## bixbyite lutetium(III) oxide
revPBE results
formation energy per atom: -3.4 eV per atom
measured: formation enthalpy = -1878 kJ/mol (C-type)

## orthorhombic perovskite samarium orthoferrite
vdW-DF2 results
formation energy per atom: -2.7 eV per atom
measured: formation enthalpy = -1367 kJ/mol, or -2.834 eV/atom (compiled experimental thermochemistry)

## calomel (dimercury dichloride)
r²SCAN results
formation energy per atom: -0.7 eV per atom
measured: formation enthalpy = -265.22 kJ/mol for Hg2Cl2 (298 K)

## Ruddlesden-Popper Ba3Zr2S7 [No. 136]
HSE06+D3 results
formation energy per atom: -2.2 eV per atom

## LuCo3 [No. 166]
vdW-DF2 results
formation energy per atom: -0.3 eV per atom

## SrIn2O4 [Pnma]
MS2 results
formation energy per atom: -2.0 eV per atom

## Ba2InSbSe5 [Cmc21]
HSE06 results
formation energy per atom: -1.3 eV per atom

## HoRh [No. 221]
optB86b-vdW results
formation energy per atom: -0.9 eV per atom
measured: formation enthalpy = -174 kJ/mol (298 K, high temperature calorimetry)

## NdB4 (neodymium tetraboride) [No. 127]
r2SCAN-L results
formation energy per atom: -0.6 eV per atom
measured: formation enthalpy = -266 kJ/mol (give or take 0.016, at 298 K)

## Ba2GdInTe5 [No. 36]
B3LYP results
formation energy per atom: -1.6 eV per atom

## RbAg2SbS4 [No. 154]
LDA results
formation energy per atom: -0.4 eV per atom

## alpha-lithium metaborate
HSE06 results
formation energy per atom: -2.5 eV per atom
measured: formation enthalpy = -1032.2 kJ/mol, or -2.6745 eV/atom (298.15 K)